Calculated properties

Task: estimate the HSE06@PBE result for the lutetium aluminum oxide LuAlO₃ (No. 161).
Answer: calculated energy band gap 6.8 eV

Q: What does MS2 give for Al₄PAsSb₂ (010) (No. 8) (film thickness 10.4 Å)?
A: The calculated energy band gap is 0.8 eV.

Task: estimate the HSE06@PBE result for CsCNO (No. 62).
Answer: calculated energy band gap 5.9 eV

Task: estimate the PBE0@PBE result for ordered PbS₀.₅Se₀.₅ (112̄0) (No. 166) (film thickness 10.8 Å).
Answer: calculated energy band gap 1.2 eV
Measurements on bulk PbS0.5Se0.5 (alloy, Fm-3m) find a band gap of 0.33 eV (300 K).

Task: estimate the GW (G0W0 from PBE) result for zinc-blende GaP.
Answer: calculated energy band gap 2.1 eV
In the lab, it shows a band gap of 2.3 eV (zinc-blende, indirect).

Q: What does PBEsol give for the tantalum niobium vanadium nitride Ta₂NbV₃N₆ (No. 174)?
A: The calculated energy band gap is 0.0 eV.

Q: What does revTPSS give for a 2D slab of 2H-WS₂ (1L)?
A: The calculated energy band gap is 1.9 eV.
Measurements on WS2 (2H monolayer, P63/mmc) find an optical gap of 2.02 eV (monolayer, film, 80 K, photoluminescence).

Q: What does PBE+D3(BJ) give for Sb2S2BrI (Pmn21)?
A: The calculated energy band gap is 1.7 eV.

Q: What does PBEsol give for ferroelectric orthorhombic HfO₂ (100) (film thickness 7.8 Å)?
A: The calculated energy band gap is 4.0 eV.
Measurements on bulk HfO2 (phase not stated) find a band gap of 5.68 eV.

Q: What does LDA give for CuPt-ordered GaP₀.₅As₀.₅ (112̄0) (film thickness 3.9 Å)?
A: The calculated energy band gap is 1.7 eV.
In experiments on bulk GaP0.5As0.5 (alloy, F-43m), the band gap is 2.05 eV.

Q: What does PBE give for the (111) surface of cubic Ag2O (Pn-3m) (8.3 Å film)?
A: The calculated energy band gap is 0.5 eV.
In the lab, bulk Ag2O (Pn-3m) shows a band gap of 1.2 eV.

Q: What does HSE06@PBE give for a 2D slab of β-GaSe (No. 194) (3-layer stack)?
A: The calculated energy band gap is 2.0 eV.
As measured, GaSe (P63/mmc) has a band gap of 2.3 eV (film, 3 layers, 77 K, scanning tunnelling spectroscopy).

Task: estimate the r2SCAN result for ordered SnS₁.₅Te₀.₅ (No. 11).
Answer: calculated energy band gap 0.0 eV

Q: What does HSE06@PBE give for the (11-20) surface of KYS2 (R-3m) (8.1 Å film)?
A: The calculated energy band gap is 3.7 eV.
In experiments on KYS2 (R-3m), the band gap is 4.01 eV (doped, band edge in photoluminescence excitation).

Q: What does PBEsol give for the (11-20) surface of B2NP (R3m) (5.8 Å film)?
A: The calculated energy band gap is 1.1 eV.

Task: estimate the PBE result for the (010) surface of TaVH (Fdd2) (9.1 Å film).
Answer: calculated energy band gap 0.0 eV

Task: estimate the PBE result for Ag₅Al intermetallic (No. 10).
Answer: calculated energy band gap 0.0 eV

Task: estimate the HSE06@PBE result for polar orthorhombic ZrO₂ (100) (film thickness 10.5 Å) (remark: doubtful: the cells may differ in a second way, such as a distortion that only some of them made, so their differences needn't come from the stated change).
Answer: calculated energy band gap 5.5 eV
When bulk ZrO2 (phase not stated) is measured, the band gap is 5.8 eV.

Q: What does LDA give for a 2D slab of hafnium zirconium titanium selenide HfZrTi₂Se₈ (No. 10) (2-layer stack)?
A: The calculated energy band gap is 0.0 eV.

Q: What does B3LYP give for In3P2As (P3m1)?
A: The calculated energy band gap is 1.1 eV.

Task: estimate the RPBE result for α-NaFeO2-type BiKS₂ (112̄0) (film thickness 6.1 Å).
Answer: calculated energy band gap 0.8 eV
Experiment gives bulk BiKS2 (R-3m) a band gap of 1.55 eV (powder, diffuse reflectance).

Task: estimate the PBE result for the (11-20) surface of Mg4S2SeTe (P3m1) (10.5 Å film).
Answer: calculated energy band gap 2.3 eV

Q: What does LDA (VWN) give for α-SnSe?
A: The calculated energy band gap is 0.5 eV.
In experiments on SnSe (Pnma), the band gap is 0.9 eV (Pnma, indirect).

Task: estimate the HSE06@PBE result for rutile SnO₂ (001) (film thickness 8.0 Å).
Answer: calculated energy band gap 2.2 eV
Experiment gives bulk SnO2 (P42/mnm) a band gap of 3.5 eV (approximate).